DFT results

When Al3P2As (Pmm2, No. 25) (under +2.4% shear between [001] and [100]) is calculated with HSE06@PBE, the calculated smallest direct gap is 2.089 eV.
We ran PBEsol on WMo3O12 (Pm) (+2.4% uniaxial strain along [100]) and found that its directionally averaged hole effective mass (harmonic mean) is 1.817 m0.
In the lab, Sn (alpha (diamond cubic), Fd-3m) shows a highest zone-centre phonon of 196.7 cm⁻¹ (film, 300 K, Raman mapping). When diamond cubic Sn is calculated with LDA (remark: without LO-TO splitting), the highest optical phonon frequency at Γ is 182 cm⁻¹.
When alpha-LiAlO2 (R-3m) (-1.5% uniaxial strain along [0001]) is calculated with HSE06@PBE, the calculated smallest direct gap is 8.192 eV.
We ran MACE-MPA-0 (machine-learned potential) on SnTiPbSrO6 (Pmm2, No. 25) (biaxial ε_∥ = +1.5%, (001) plane) and found that its strain-induced change in total energy is 4.577 meV per atom and its direction-averaged in-plane stress σ_ip (positive for tension) is 3.575 GPa.
When TiO2 (P42/mnm) is measured, the volume is 10.38 Å³/atom (diffraction). We ran AM05 on rutile TiO2 and found that its mean atomic volume is 10 Å³ per atom.
When Cd2ZnS2Se (P3m1, No. 156) is calculated with LDA, the mean atomic volume is 23 Å³ per atom.
When ordered In0.6Al0.4P (R3m, No. 160) (biaxial ε_∥ = +2.4%, (0001) plane) is calculated with MACE-MPA-0 (machine-learned potential), the mean atomic volume is 25 Å³ per atom.
When Ca2BaF6 (P-3m1, No. 164) (ordered P3m1 structure with 17% unlike-atom pairs) is calculated with PET-MAD-S 1.6+D3(BJ) (machine-learned potential), the total energy minus that of the P-3m1 configuration in which 33% of pairs are unlike is -3.570 meV per atom.
When ReSnSe4 (P2/m, No. 10) (P = 1 GPa) is calculated with PBEsol, the DOS near E_F (about ±0.2 eV) is 0.635 states/eV per atom and the largest local spin magnetic moment μ_spin is 0.000 μB.
When ZrPtS4 (P-3m1, No. 164) is calculated with PBE+D3(BJ), the mean atomic volume is 20 Å³ per atom.
When SnTiS4 (Imma, No. 74) (P = 1 GPa) is calculated with PBEsol, the longest center-to-vertex distance in the Sn coordination polyhedron is 2.593 Å and the volume strain ε_V is -2.220 %.